Simulation summary

According to hybrid DFT (HSE06), VTiCN [P4/nmm] has an average DOS within approximately ±0.2 eV of the Fermi level of 0.406 states/eV per atom.

At the HSE03 level, Ti4RuCu [#123] shows a calculated energy band gap of 0.00 eV.

At the PBEsol+D3(BJ) level, In3AsN2 [#36] (remark: doubtful: it includes the strain energy of another functional's geometry) shows an alloy formation enthalpy from the P63mc parent compounds InN and InAs of 58.82 meV atom⁻¹.

According to r2SCAN+D3(BJ), HfTeSe [#12] (under 4 GPa pressure) (remark: without LO-TO splitting) has a highest Γ-point phonon frequency of 218 cm^-1.

According to MACE-MPA-0 (machine-learned potential), ordered HgSe0.75S0.25 [#38] (ε = -4.5% along [010], all other strain components zero) (remark: without LO-TO splitting) has a highest Γ-point phonon frequency of 227 cm^-1.

At the hybrid DFT (HSE06) level, SrBiBO4 [#12] (cell parameters taken from BaBiBO4) shows a calculated direct band gap of 4.474 eV.

At the DFT (r2SCAN) level, AlBAs2 [#160] (ε = -3% along [1-100], all other strain components zero) shows a calculated energy band gap of 0.41 eV.

At the hybrid DFT (HSE06) level, K2PbI4 [C2/m] (on the lattice of Rb2PbI4) shows a softest optical mode frequency at q = 0 (negative if unstable) of 28.83 cm^-1.

At the DFT (r2SCAN) level, CaCuAl6 [P4/mmm] shows a calculated energy band gap of 0.00 eV.

At the DFT (r2SCAN) level, Cu3Au-type Mn3Ge shows a highest spin moment of any atom of 3.244 Bohr magnetons. Measurements on it find an ordered moment of 0.87 μB (powder, for Mn, saturation magnetisation per Mn).

According to vdW-DF2, TiWCu [#107] (cell parameters taken from TiWAl) has a calculated energy band gap of 0.00 eV.

At the SevenNet-0 (machine-learned potential) level, RbCdAsF6 [#149] shows a volume per atom of 19.6 Å³/atom.

At the DFT (PBEsol) level, TaMoIr2 [Cmmm] shows a formation energy from the elements of -0.46 eV per atom.

At the DFT (PBEsol) level, CuNO3 [#167] shows a Debye characteristic temperature from elastic data of 370.5 K.

According to DFT (PBEsol), BaMg2P2 [#139] has a volume per atom of 23.3 Å³/atom.

At the PET-OMat-S (machine-learned potential) level, LiAlSiSe4 [I-4] shows a volume per atom of 24.9 Å³/atom.